Calculated properties

orthorhombic As₂Cs₂Si in Ibam, #72 by r²SCAN+rVV10 → average volume per atom 35.0 Å3/atom; vs observed: volume 35.06 Å³/atom (diffraction)
Y5Ga3 in P63/mcm, (10-11) surface by r²SCAN → E_surf 1.16 J m-2
monoclinic CuILa in C2/m, #12, orbitals: Cu I La by r²SCAN+rVV10 → ratio of Cu s PDOS to total DOS at EF (freestanding layer) 2 %, Cu d contribution to the monolayer DOS at the Fermi level 4 %, ratio of I s PDOS to total DOS at EF (freestanding layer) 0.00 %, I p contribution to the monolayer DOS at the Fermi level 4 %, ratio of La s PDOS to total DOS at EF (freestanding layer) 4 %, La d contribution to the monolayer DOS at the Fermi level 65 %
1T-Se₂Ti by r²SCAN+rVV10 → mass density 5.17 g/cm³, energy relative to competing phases -41 meV/atom, cohesion energy 4.74 eV/atom, density of states at the Fermi energy 0.18 per eV per atom; vs observed: density 5.26 g/cm³ (hexagonal), cohesive energy 4.49 eV per atom (heats of formation)
monoclinic Ga₂O₇Sn₂ in C2/c, #15, (11-2) slab by r²SCAN → E_surf 1.03 J m-2
hexagonal AlK₆Na₃Sb₄ in P6₃/mmc, #194, (0001) slab by r²SCAN+rVV10 → E_surf 0.45 J m-2
rhombohedral AlB₂BiO₆ in R-3, #148 by r²SCAN → calculated band gap 4.77 eV
rhombohedral MnO₆Pb₂Zn in R3, #146 by HSE06 → calculated band gap 0.21 eV
hexagonal AuBi₂Zr₆ in P-62m, #189, (11-21) slab by r²SCAN → E_surf 1.46 J m-2
trigonal C₂NZr₆ in P-3m1, #164 by r²SCAN → ΔEf -0.93 eV/atom
thorutite (O₆ThTi₂) by r²SCAN → average volume per atom 12.9 Å3/atom; vs observed: volume 12.84 Å³/atom (diffraction)
rhombohedral AsLu₂Te in R-3m, #166 by r²SCAN+rVV10 → mass density 9.28 g/cm³, energy relative to competing phases 26 meV/atom, cohesion energy 5.27 eV/atom, density of states at the Fermi energy 0.34 per eV per atom
tetragonal CaO₈V₂Zr in I-4m2, #119 by r²SCAN → calculated band gap 2.89 eV
orthorhombic BCr₂ by r²SCAN → mass density 6.74 g/cm³, energy relative to competing phases 58 meV/atom, cohesion energy 4.61 eV/atom, density of states at the Fermi energy 0.45 per eV per atom; vs observed: density 6.58 g/cm³ (orthorhombic)
orthorhombic Bi₂Ca₃O in Cmcm, #63 by r²SCAN+rVV10 → ΔEf -1.69 eV/atom
trigonal Ge₃Se₂Te in P3m1, #156 by r²SCAN+rVV10 → average volume per atom 24.3 Å3/atom